We ran r2SCAN meta-GGA on PdCd3(213) surface (I4/mmm, #139) and found that its E_vac − EF is 4.16 eV.
We ran r2SCAN+rVV10 on ZnInAsTe(010) surface (Cc, #9) and found that its semilocal IP is 5.18 eV and its electron affinity (semilocal DFT) is 4.20 eV.
We ran r2SCAN meta-GGA on ThOs2Ge2 (I4/mmm) and found that its volume is 18.4 Å3/atom.
We ran r2SCAN+rVV10 on Cd3BeSe4 (I-42m) and found that its density ρ is 5.50 g/cm3, its E_hull (compound itself excluded from the hull) is 20 meV atom⁻¹ and its energy of cohesion is 3.10 eV atom⁻¹.
We ran DD-RSH-CAM with spin-orbit coupling on Bi(N3)3 (P-1, #2) and found that its calculated band gap Eg is 3.23 eV.
When a dilute solid solution of tin in Ti3Si (P6_3/mmc, #194) is calculated with r2SCAN meta-GGA, the dilute heat of solution of Sn is -1.19 eV, the solution energy of Sn at the solubility limit is 0.13 eV and the relaxation volume of the Sn solute is 9.8 Å^3.
We ran r2SCAN+rVV10 on CaY2O2(105) surface (I4/mmm, #139) and found that its E_vac − EF is 3.04 eV.
We ran r2SCAN meta-GGA on In2SeS2 (I4_1md, #109) and found that its formation energy from the elements is -0.70 eV atom⁻¹.
We ran r2SCAN+rVV10 on Tl2GeO3 (Cmc2_1, #36) and found that its volume is 17.8 Å3/atom.
We ran DFT (PBEsol) on half-Heusler TiRhSn and found that its G is 25 GPa and its modulus of elasticity is 71 GPa.
When MgBeO2 (I-42d, #122) is calculated with r2SCAN meta-GGA, the net magnetization is 0.00 μB/atom.
We ran r2SCAN meta-GGA on Th3Tl5 (Cmcm, #63) and found that its mean formation energy of a set of vacancies is 0.96 eV.
We ran r2SCAN+U on ErVO3 (Pnma, #62) and found that its formation energy of a surface O vacancy is 5.25 eV.
When Ca7MgV8O16(13-1) surface (C2/m, #12) is calculated with r2SCAN meta-GGA (remark: may be polar), the surface energy is 1.24 J/m2.
We ran r2SCAN meta-GGA on V3SeCl7 (P3m1, #156) and found that its formation energy from the elements is -1.52 eV atom⁻¹.
When α-LiMgP is calculated with HSE06 hybrid DFT, the net magnetization is 0.00 μB/atom.
We ran r2SCAN meta-GGA on TlY3N2 (P6_3/mmc, #194) and found that its net magnetization is 0.00 μB/atom.
When W7Mo (R-3m, #166) (pH: 1) is calculated with a Pourbaix diagram (r2SCAN, with tabulated energies of ions and oxides), the Pourbaix decomposition energy at pH 1 and 0.3 V is 2.29 eV atom⁻¹, the atomic fraction lost to dissolution or gas evolution at pH 1 and 0.3 V (excluding O and H) is 0.00 % and the Pilling–Bedworth ratio for the O-containing solids formed at pH 1 and 0.3 V is 3.3.
When CaTaO2N(010) surface (Pmc2_1, #26) is calculated with r2SCAN meta-GGA, the surface energy is 1.16 J/m2.
When ZrMo2O8 (C2/m) is calculated with r2SCAN+rVV10 (remark: without LO-TO splitting), the highest-frequency Γ mode without LO–TO splitting is 992 cm^-1.
When Pt2CuSn4 (R-3m, #166) is calculated with r2SCAN+rVV10, the volume is 20.6 Å3/atom.
When NdGaTe2 (P2_1/m, #11) is calculated with r2SCAN+rVV10 (remark: 4f moments left out), the net magnetization is 0.00 μB/atom.
When LiH2SeI (P2_1, #4) is calculated with r2SCAN+D4, the G is 4 GPa and the modulus of elasticity is 10 GPa.
When chalcopyrite BeGeAs2 is calculated with r2SCAN+rVV10, the electron effective mass m* is 0.36 m_e.
When SrLuCuSe3 (Cmcm, #63) is calculated with r2SCAN meta-GGA, the density ρ is 6.54 g/cm3, the E_hull (compound itself excluded from the hull) is -31 meV atom⁻¹ and the energy of cohesion is 4.68 eV atom⁻¹.
We ran r2SCAN+U on ZnSc11W12O48 (P1, #1) and found that its volume is 11.7 Å3/atom.
We ran r2SCAN meta-GGA on Hf15SiO32 (P1, #1) and found that its flatness of the crystal's equilibrium form is 1.08, its Wulff area ratio A_{hkl}/A_total for the dominant form is 24 % and its particle sphericity from the Wulff construction is 0.891.
When the (101) surface of GaAlO2 (Ima2) is calculated with r2SCAN meta-GGA, the surface energy is 0.82 J/m2.
When InAlBi2 (P-4m2, #115) is calculated with r2SCAN+rVV10 (remark: with spin-orbit coupling), the E_hull (compound itself excluded from the hull) is 42 meV atom⁻¹.
When an interstitial Li atom in Ba2Zn2P3 (C2/m, #12) is calculated with r2SCAN+rVV10 (remark: may include the filling of a band), the Li binding energy (one added atom) is 0.62 eV and the voltage on addition of one Li atom is 0.62 V.
We ran r2SCAN meta-GGA on the (10-14) surface of ThTaC2 (R-3m) and found that its surface energy is 1.18 J/m2.
We ran r2SCAN+rVV10 on Sm2(CN2)3 (C2/m, #12) and found that its self-trapped hole (STH) level above Ev is 0.92 eV and its self-trapping energy for holes is 0.37 eV.